[PBEsol] Ga-I, +2.4% biaxial strain in the (100) plane (remark: without LO-TO splitting): highest zone-center phonon frequency = 235 cm⁻¹ [expt.: unstrained Ga (Cmce): highest zone-centre phonon 246 cm⁻¹ (Raman scattering)]
[PBEsol] InTe, 2D sheet (remark: without LO-TO splitting): highest zone-center phonon frequency = 205 cm⁻¹
[PET-MAD-S 1.6 (machine-learned potential)] InGaSbAs (#160) (remark: without LO-TO splitting): highest zone-center phonon frequency = 223 cm⁻¹
[PBEsol] Sn2PbSi (#11), on the lattice of Sn2GeSi (remark: without LO-TO splitting): highest zone-center phonon frequency = 257 cm⁻¹
[MACE-MPA-0 (machine-learned potential)] InGaPSb (#160) (remark: without LO-TO splitting): highest zone-center phonon frequency = 318 cm⁻¹
[CHGNet 0.3.0 (machine-learned potential)] B2 CoFe (Pm-3m), -3% uniaxial strain along [110] (remark: without LO-TO splitting): highest zone-center phonon frequency = 193 cm⁻¹
[SevenNet-0 (machine-learned potential)] ScCu2InO4 (#149) (remark: without LO-TO splitting): highest zone-center phonon frequency = 706 cm⁻¹
[r2SCAN] BaSrO2 (R-3m) (remark: without LO-TO splitting): highest zone-center phonon frequency = 411 cm⁻¹
[PBE+D3(BJ)] Sc2PCl2Br (#10) (remark: without LO-TO splitting): highest zone-center phonon frequency = 429 cm⁻¹
[SevenNet-0 (machine-learned potential)] In2GaP3 (#119), -2% biaxial strain in the (001) plane (remark: without LO-TO splitting): highest zone-center phonon frequency = 334 cm⁻¹
[MACE-MPA-0 (machine-learned potential)] BaSrRu2O6 (#225) (remark: without LO-TO splitting): highest zone-center phonon frequency = 609 cm⁻¹
[PET-OMat-S (machine-learned potential)] NbCo4Ni3Si4 (#6) (remark: without LO-TO splitting): highest zone-center phonon frequency = 446 cm⁻¹
[PBE] Cd2SeTe (#160), +2% biaxial strain in the (0001) plane, other dimensions held (remark: without LO-TO splitting): highest zone-center phonon frequency = 156 cm⁻¹
[LDA] Si2GeSn (#115), +2.4% biaxial strain in the (001) plane, other dimensions held (remark: without LO-TO splitting): highest zone-center phonon frequency = 356 cm⁻¹
[PBE] cubic SrF2 (Fm-3m), at 4 GPa (remark: without LO-TO splitting): highest zone-center phonon frequency = 295 cm⁻¹ [expt.: SrF2 (fluorite, Fm-3m) at ambient pressure: highest zone-centre phonon 383 cm⁻¹ (300 K)]
[LDA] KAl4O6I (#191) (remark: without LO-TO splitting): highest zone-center phonon frequency = 1078 cm⁻¹
[SevenNet-l3i5 (machine-learned potential)] CuZn5O6 (#156) (remark: without LO-TO splitting): highest zone-center phonon frequency = 511 cm⁻¹
[MACE-MPA-0 (machine-learned potential)] Sr2BiTaO6 (#123) (remark: without LO-TO splitting): highest zone-center phonon frequency = 751 cm⁻¹
[PBE] wurtzite AlSb (#186) (remark: without LO-TO splitting): highest zone-center phonon frequency = 311 cm⁻¹ [expt.: AlSb (F-43m): highest zone-centre phonon 319 cm⁻¹ (infrared reststrahlen reflectivity)]
[PBE] AsTe (#225), +1.6% uniaxial strain along [111] (remark: without LO-TO splitting): highest zone-center phonon frequency = 135 cm⁻¹
[PET-OMAD-S (machine-learned potential)] AgZn2GaS4 (Pmn21) (remark: without LO-TO splitting): highest zone-center phonon frequency = 359 cm⁻¹
[PET-OMat-S (machine-learned potential)] PdNi4Si10 (#71) (remark: without LO-TO splitting): highest zone-center phonon frequency = 394 cm⁻¹
[PET-OMat-S (machine-learned potential)] cubic diamond (C), -0.5% biaxial strain in the (111) plane (remark: without LO-TO splitting): highest zone-center phonon frequency = 1263 cm⁻¹ [expt.: unstrained C (diamond, Fd-3m): highest zone-centre phonon 1332 cm⁻¹ (single crystal, T2g, Raman)]
[SevenNet-0 (machine-learned potential)] Nb4BCTe2 (#164) (remark: without LO-TO splitting): highest zone-center phonon frequency = 450 cm⁻¹
[PET-MAD-S 1.6 (machine-learned potential)] ScGa3Al2N6 (#156) (remark: without LO-TO splitting): highest zone-center phonon frequency = 826 cm⁻¹
[LDA] SiSn (#51) (remark: without LO-TO splitting): highest zone-center phonon frequency = 409 cm⁻¹
[LDA] In2ClI (#38) (remark: without LO-TO splitting): highest zone-center phonon frequency = 128 cm⁻¹
[PBE+D3(BJ)] cubic CdTe (remark: without LO-TO splitting): highest zone-center phonon frequency = 147 cm⁻¹ [expt.: highest zone-centre phonon 141 cm⁻¹ (Raman scattering)]
[GFN1-xTB (tight binding)] wurtzite SiGe, -3% uniaxial strain along [11-20] (remark: without LO-TO splitting): highest zone-center phonon frequency = 347 cm⁻¹ [expt.: Si0.5Ge0.5 (diamond-type random alloy, Fd-3m): highest zone-centre phonon 490 cm⁻¹ (film, 300 K, Raman scattering)]
[PBE] CsCl-type CoAl (remark: without LO-TO splitting): highest zone-center phonon frequency = 328 cm⁻¹
[SevenNet-0 (machine-learned potential)] Sn6O (#162) (remark: without LO-TO splitting): highest zone-center phonon frequency = 191 cm⁻¹
[AM05] AlCd2 (#139) (remark: without LO-TO splitting): highest zone-center phonon frequency = 245 cm⁻¹